DFT results

r2SCAN run on ordered AlP₀.₄As₀.₆ (space group I4̄m2), (100) slab, 7.9 Å thick layer finished: EA = 4.19 eV
revTPSS run on LiSi₂N₃ (space group Cmc2₁), (110) slab, 9.2 Å thick layer finished: EA = 1.66 eV
PBE+D2 run on InGaS2 (space group R3m), sheet, 1 layer (remark: doubtful) finished: EA = 4.23 eV
PBE run on YLuO3 (space group P3m1), (11-20) surface, 7.3 Å film finished: EA = 1.79 eV
PBE+D3(BJ) run on HfZrTiS₆ (space group R3), 2D form, 1-layer slab finished: EA = 5.49 eV
HSE06 run on Hf₂TiS₆ (space group C2/m), 2D form, 1-layer slab finished: EA = 5.27 eV
r2SCAN+rVV10 run on ordered MoS₁.₅Se₀.₅ (space group Cm), 2D form, 1-layer slab (remark: doubtful) finished: EA = 4.34 eV
rev-vdW-DF2 run on SnBiSbSe4 (space group R3m), sheet, 1 layer (remark: doubtful) finished: EA = 5.19 eV
LDA run on NaSbSeTe (space group R3m), (112̄0) slab, 10.6 Å thick layer finished: EA = 4.06 eV
r2SCAN run on WRuO₄ (space group P4̄2₁m), (100) slab, 4.8 Å thick layer finished: EA = 4.85 eV
LDA run on MgPbO₂ (space group P4mm), 2D form, 1-layer slab (remark: doubtful) finished: EA = 2.41 eV
r2SCAN+D3(BJ) run on InGa₅Te₆ (space group Cm), 2D form, thickness of 2 layers finished: EA = 3.87 eV
HSEsol run on Mg4Sb2O (space group I4/mmm), (001) surface, 21.6 Å film finished: EA = 4.36 eV
HSE06 run on Mg₃SSeTe (space group Imm2), (100) slab, 10.7 Å thick layer finished: EA = 3.10 eV
revPBE run on Sn₃GeSi₂ (space group Imm2), (010) slab, slab thickness 8.6 Å, H-passivated finished: EA = 3.80 eV
r2SCAN run on BeGeAs₂ (space group R3m), (112̄0) slab, 7.6 Å thick layer finished: EA = 4.78 eV
PBEsol run on Ga₂Al₂N₃As (space group Cm), (010) slab, 6.8 Å thick layer finished: EA = 3.86 eV
HSE06@PBE run on B3 AlSb, (110) slab, 13.2 Å thick layer finished: EA = 3.86 eV; vs experimental value: electron affinity = 3.6 eV (single crystal, (110) face, 300 K)
PBEsol run on PbTe, (001) film, about 10 Å thick finished: EA = 3.77 eV
PBEsol run on ordered ZnS₀.₅Te₀.₅ (space group P3m1), (112̄0) slab, 4.0 Å thick layer finished: EA = 2.95 eV
LDA run on rock salt KCl, (110) slab, 8.8 Å thick layer finished: EA = 1.09 eV; vs experimental value: KCl (Fm-3m): electron affinity = 0.6 eV (published photoelectric threshold minus luminescence-excitation gap)
PBE run on SnO2 (space group P3221), (0001) surface, 6.4 Å film finished: EA = 6.53 eV; vs experimental value: SnO2 (phase not stated): electron affinity = 4.3 eV (conduction band minimum relative to vacuum)
PBEsol run on alpha-GeTe (space group R3m), (11-20) surface, 8.3 Å film finished: EA = 4.09 eV; vs experimental value: GeTe (R3m): electron affinity = 4.2 eV (2e+20 carriers per cm³, from Al-Al2O3-GeTe junction, tunnelling)
HSE06 run on Al3BAs4 (space group R3m), (11-20) surface, 3.8 Å film finished: EA = 3.61 eV